Benchmark for weberite Na2CuFeF7 (C2/c)

Volume
- calculated, r²SCAN+U: 12.53 Å³/atom
- expt.: 12.72 Å³/atom (293 K, diffraction)
- expt.: 12.64 Å³/atom (293 K, diffraction)